{"formula": "hexagonal KCdSb", "sg": "P63/mmc, No. 194", "xc": "PET-OMAD-S+D3(BJ) (machine-learned potential)", "ΔHf [eV/atom]": -0.3}
{"formula": "tetragonal Lu4NbV3Si4", "sg": "I-42m, No. 121", "xc": "SevenNet-l3i5 (machine-learned potential)", "cell volume per atom [A^3/atom]": 19}
{"formula": "tetragonal Al2Se3", "sg": "I41md, No. 109", "xc": "GGA-PBEsol", "ΔHf [eV/atom]": -0.8, "observed": "Al2Se3 (phase not stated): formation enthalpy = -540 kJ/mol (298 K)"}
{"formula": "cubic Ni4GaGe3", "sg": "Im-3m, No. 229", "xc": "LDA", "calculated band gap [eV]": 0.0}
{"formula": "cubic Na3Sb", "sg": "Fm-3m, No. 225", "case": "(001) biaxial strain, ε = +2.25%", "xc": "LDA", "cell volume per atom [A^3/atom]": 25, "observed": "unstrained Na3Sb (P63/mmc): volume = 29.48 Å³/atom (diffraction)"}
{"formula": "trigonal Sr2SI2", "sg": "P-3m1, No. 164", "xc": "LDA", "conduction-band effective mass [mₑ]": 0.54}
{"formula": "eta-AuSn4", "sg": "Ccce", "case": "+1.6% uniaxial strain along [100]", "xc": "r²SCAN", "longest Sn–neighbour distance in the first coordination sphere [angstrom]": 3.067, "average strain perpendicular to the loading direction [%]": -0.603}
{"formula": "monoclinic Pt4S2SeOTe4", "sg": "Cm, No. 8", "xc": "r2SCAN+rVV10", "cell volume per atom [A^3/atom]": 21}
{"formula": "orthorhombic CsRbPb2Cl6", "sg": "Pmn21, No. 31", "xc": "PBEsol+D3", "remark": "doubtful: it includes the strain energy of another functional's geometry", "ΔHf [eV/atom]": -1.8}
{"formula": "rhombohedral CdHg3SeTe3", "sg": "R3m, No. 160", "xc": "N12", "cell volume per atom [A^3/atom]": 34}
{"formula": "rhombohedral AuAlS2", "sg": "R-3m, No. 166", "xc": "r²SCAN", "remark": "without LO-TO splitting", "top zone-centre optical mode [cm^-1]": 469}
{"formula": "cubic HfPdCu4", "sg": "F-43m, No. 216", "xc": "r²SCAN", "electron-phonon coupling constant λ": 0.153, "300 K electron mean free path [nm]": 13.69}